DFT results

| Formula | Symmetry | System | Method | Remark | Result | measured |
|---|---|---|---|---|---|---|
| ZrTiO4 | Pc | - | DFT-PBE | - | density 5.014 g/cm³; mean distance to the nearest neighbour 1.924 Å; lattice constant a 4.999 Å; lattice constant b 5.001 Å; lattice constant c 5.413 Å; β of the conventional cell 96.33 ° | ZrTiO4 (orthorhombic, Pbcn): density 5.15 g/cm³ (theoretical density from unit cell) |
| CuF2 | - | 2D sheet, lattice parameters set to AgF2 values | DFT-PBEsol | - | work function 7.1 eV | - |
| MgO | Fm-3m | - | GW (G₀W₀@PBE) | - | calculated smallest direct gap 7.357 eV | band gap 7.7 eV (direct, optical) |
| Cs2LiCrF6 | P-3m1 | - | PBE+U | - | largest spin moment on one atom 2.910 μB | - |
| ordered Hf0.25Zr0.75O2 | C2/m | 16 GPa | DFT-PBEsol | - | electron effective mass 0.71 m_e | - |
| FeCo3 | Pmmm | - | DFT-PBE | - | magnetic moment 1.8 μB/atom | - |
| rock-salt SrSe | Fm-3m | - | GW (G₀W₀@PBEsol) | - | calculated smallest direct gap 4.104 eV | smallest direct gap 4.47 eV (NaCl type, single crystal, 2 K, direct gap at X point) |
| InVO3 | R3c | -3.6% strain along the [0001] axis, no transverse cell relaxation | DFT-PBEsol | - | magnetic moment 0.4 μB/atom | - |
| CoNi3 | I4/mmm | +1% uniaxial strain parallel to [001] | DFT (LDA) | - | magnetic moment 0.8 μB/atom | unstrained Co0.25Ni0.75 (alloy, Fm-3m): saturation moment per atom 0.89 μB |
| CuGaO2 | I4mm | at 8 GPa | PBE+D3(BJ) | doubtful: the average over energy may be far from the value at the Fermi level itself, and can even change the other way | density of states within about 0.2 eV of the Fermi level 0.298 states/eV per atom | - |
| TaMoIn6 | P4/mmm | - | DFT-PBE | - | largest spin moment on one atom 0.960 μB | - |
| Pb3Zr2TiO9 | Pm | - | DFT-PBEsol | - | volume 14 Å³/atom | - |
| PdAu4Cu3Sn4 | C2/m | 6 GPa | DFT-PBEsol | - | volume 17 Å³/atom | - |
| TiMoCSi | R3m | shear strain of +1.2% between the [11-20] and [1-100] directions | DFT-PBEsol | - | density of states within about 0.2 eV of the Fermi level 0.778 states/eV per atom; mean Fermi velocity 3.560 10⁵ m/s; energy relative to the unstrained cell 0.389 meV/atom; shear stress 0.824 GPa | - |
| rock-salt LiBr | Fm-3m | - | DFT-PBEsol | - | lattice constant a 5.410 Å; density 3.643 g/cm³; mean distance to the nearest neighbour 2.705 Å; shortest distance from Li to another atom 2.705 Å | a = 5.501 Å (298 K), density 3464 kg/m³ (298 K) |
| In2PBi | R3m | - | DFT-PBEsol | - | volume 31 Å³/atom | - |
| Ta3Si3C5 | Cm | +3% biaxial strain in the (001) plane, other dimensions held | DFT-PBEsol | - | calculated band gap 0.0 eV | - |
| Na2Mn2Nb4O13 | C2/m | - | PBE+U | - | magnetic moment 0.0 μB/atom | - |
| ordered Mg0.4Zn0.6O | R3m | - | DFT-PBEsol | - | volume 12 Å³/atom | - |
| HfSTe | - | 2D sheet, +0.75% in-plane biaxial strain | DFT-PBE | doubtful | ionization potential 5.5 eV | - |
| Li3Zn4VO8 | C2/m | - | PBE+U | - | lattice constant a 10.22 Å; lattice constant b 6.102 Å; lattice constant c 6.095 Å; β of the conventional cell 125.4 ° | - |
| HfVS4 | P-6m2 | -0.8% isotropic strain within the (0001) plane | DFT (LDA) | - | magnetic moment 0.1 μB/atom | - |
| cubic antiperovskite Ca3SbN | - | -2% uniaxial strain parallel to [110] | PET-OMat-S (machine-learned potential) | without LO-TO splitting | highest zone-center phonon 327 cm-1 | - |
| orthorhombic tridymite (SiO2) | C2221 | +0.75% uniaxial strain parallel to [100] | PBE+D3(BJ) | - | volume 15 Å³/atom | unstrained SiO2 (C2221): volume 15.08 Å³/atom (diffraction) |
| TaNbCSi | R3m | - | PET-OMAD-S (machine-learned potential) | - | formation energy -0.5 eV/atom | - |
| SrCaRuO4 | I4mm | - | RPBE | - | density of states within about 0.2 eV of the Fermi level 0.481 states/eV per atom; spin polarisation near the Fermi level 7.07 % | - |
| CdZn3S2Te2 | Cmm2 | +1.5% uniaxial strain along [001] | Stillinger-Weber (force field) | - | volume 25 Å³/atom | - |
| InAgO | Pma2 | +0.8% uniaxial strain parallel to [010] | rev-vdW-DF2 | - | volume 19 Å³/atom | - |
| CuAu-ordered AlInAs2 | P-4m2 | +1.6% uniaxial strain along [110] | GW (G₀W₀@PBE) | - | calculated smallest direct gap 1.118 eV | - |
| CaCu5-type LaNi5 | - | - | DFT-PBEsol | - | lattice constant a 4.922 Å; lattice constant c 3.921 Å; density 8.727 g/cm³; mean distance to the nearest neighbour 2.491 Å | a = 5.017, c = 3.982 Å, density 8.3 g/cm³ (298 K, as-cast) |
| HTaO3 | R-3c | - | DFT-PBE | - | volume 9 Å³/atom | - |
| ordered Sn0.5Ge0.5O | P4/nmm | - | r²SCAN+rVV10 | without LO-TO splitting | highest zone-center phonon 556 cm-1 | - |